Computed values

- CdZn2In2O6 (space group R3m): r²SCAN (remark: without LO-TO splitting) highest-frequency Γ mode without LO–TO splitting 675 cm-1
- monoclinic V2CaO6 (space group C2/m), -1% axial strain in the [001] direction: GGA-PBEsol strain energy Es 0.432 meV atom⁻¹, applied uniaxial stress (σ > 0 for tension) -0.370 GPa
- cubic Mg6GeO8 (space group Fm-3m): rigid-ion Morse (force field) vL (polycrystal) 8.327 km/s, S-wave velocity of the polycrystalline material 4.774 km/s, ΘD (elastic) 729.2 K
- trigonal In2Zr3Lu (space group P-3m1): HSEsol V/N 23 Å^3/atom
- trigonal SnGe4Si7 (space group P3m1): PET-OMat-S (machine-learned potential) B0 71 GPa
- LaPdSi (space group P-6m2), +2.4% uniaxial strain along [1-100]: PET-MAD-S 1.6 (machine-learned potential) lowest zone-center optical phonon frequency (negative if imaginary) 99.31 cm-1
- monoclinic AlIn3P2As2 (space group C2): GGA-PBEsol V/N 25 Å^3/atom
- beta-PbO2 (space group P42/mnm), +1.2% biaxial strain in the (100) plane: PET-OMAD-S (machine-learned potential) V/N 14 Å^3/atom [measured: unstrained PbO2 (P42/mnm): volume 13.88 Å³/atom (diffraction)]